[BLYP] Co2TiSi (Fm-3m): lattice constant a = 5.825 Å; vs lab value: a = 5.743 Å
[AM05] alpha-Co2SiO4: lattice constant a = 9.960 Å, lattice constant b = 5.815 Å, lattice constant c = 4.841 Å; vs lab value: a = 10.284 Å (powder XRD with Si standard, on the paper's own axes)
[PBE] holmium vanadium oxide HoVO4 (I4_1/amd): lattice constant a = 7.163 Å, lattice constant c = 6.288 Å; vs lab value: a = 7.122, c = 6.289 Å (tetragonal zircon type, 300 K, powder XRD)
[PBEsol] strontium gallium sulfide SrGa2S4 (Fddd): lattice constant a = 12.143 Å, lattice constant b = 20.375 Å, lattice constant c = 20.751 Å; vs lab value: a = 12.222, b = 20.501, c = 20.843 Å (orthorhombic layered, single crystal, 293 K, Fddd setting, single-crystal XRD, on the paper's own axes)
[r2SCAN+D3] alpha-Sb5O7I: lattice constant a = 6.790 Å, lattice constant b = 12.697 Å, lattice constant c = 13.505 Å, cell angle β = 121.19 degrees
[vdW-DF2] K4Si23 (Pm-3n): lattice constant a = 10.535 Å; vs lab value: a = 10.3 Å (single crystal)
[SCAN] Ta (Im-3m): lattice constant a = 3.272 Å; vs lab value: a = 3.3 Å (bcc, 298 K)
[r2SCAN+D3] ZnAl2O4 spinel (Fd-3m): lattice constant a = 8.054 Å; vs lab value: a = 8.085 Å (gahnite, spinel, 299 K, X-ray diffraction)
[r2SCANh] α-CuInSe2: lattice constant a = 5.795 Å, lattice constant c = 11.662 Å; vs lab value: a = 5.78, c = 11.62 Å
[BLYP] magnesite (MgCO3) (R-3c): lattice constant a = 4.710 Å, lattice constant c = 15.368 Å; vs lab value: a = 4.634, c = 15.019 Å
[r2SCAN] A15 Cr3Si: lattice constant a = 4.506 Å; vs lab value: a = 4.558 Å (cubic)
[r2SCANh] fcc Ag: lattice constant a = 4.109 Å; vs lab value: a = 4.1 Å (fcc, 298 K)
[optB86b-vdW] Pd-Zr-Sn compound Pd2ZrSn (Fm-3m): lattice constant a = 6.587 Å; vs lab value: a = 6.561 Å (cubic MnCu2Al-type full Heusler, 300 K, powder XRD)
[SCAN] BaMn2Sb2 (I4/mmm): lattice constant a = 4.409 Å, lattice constant c = 14.197 Å; vs lab value: a = 4.418, c = 14.4 Å (powder, Guinier X-ray diffraction)
[optB88-vdW] rhenium boride Re3B (Cmcm): lattice constant a = 2.907 Å, lattice constant b = 9.425 Å, lattice constant c = 7.349 Å; vs lab value: a = 2.89, b = 9.313, c = 7.258 Å (diffraction, on the paper's own axes)
[RPBE] barium bismuth iron sulfide Ba2BiFeS5 (Pnma): lattice constant a = 12.470 Å, lattice constant b = 9.007 Å, lattice constant c = 9.318 Å; vs lab value: a = 12.121, b = 8.913, c = 8.837 Å (293 K, diffraction, on the paper's own axes)